Calculated properties

Formula	Space group	Case	Theory	Remark	Result	experiment
ZrN	Cmcm	C_{N} center, under -1.5% of biaxial strain in the (11-20) plane, 12.5% C	GGA-PBEsol	-	unit-cell edge length a 3.212 Å; b 5.400 Å; unit-cell edge length c 5.360 Å; average distance from the dopant site to its 6 nearest neighbors 2.265 Å; ΔV/V (per-atom volumes) 0.578 %	-
orthorhombic MoGe₂ (100) surface	-	9.5 Å film	GGA-PBE	-	WF 4.8 eV	-
ordered Cd₀.₇₅Zn₀.₂₅Se₀.₇₅Te₀.₂₅	P3m1	Bi_{Te} center, 1 in 4	revPBE	doubtful: it includes the strain energy of another functional's geometry	substitutional energy 2.0 eV	-
YNbO₄	P2/c	-	HSEsol	-	theoretical width of the largest electronic gap close to EF 4.898 eV; theoretical energy gap between occupied and unoccupied states 4.898 eV	YNbO4 (monoclinic fergusonite, C2/c): band gap 4.56 eV (powder, 300 K, diffuse reflectance)
Si₂CSn	Pmn2₁	-	r2SCAN meta-GGA	-	direction-averaged hole mass mh (harmonic mean) 0.235 m_0	-
2H-WSSe	-	two-dimensional (2D) nanosheet, 2 layers	GGA-PBE	doubtful	electron affinity (EA) 4.7 eV	-
ordered Zn₀.₇₅Cd₀.₂₅O	Pm-3m	-	GGA-PBE	-	ΔHf -1.1 eV atom⁻¹	-
ZrTaC2	R-3m	(11-20) surface, 6.4 Å film	GGA-PBEsol	-	D(E) averaged from about 0.2 eV below to about 0.2 eV above EF 0.441 states/eV per atom	-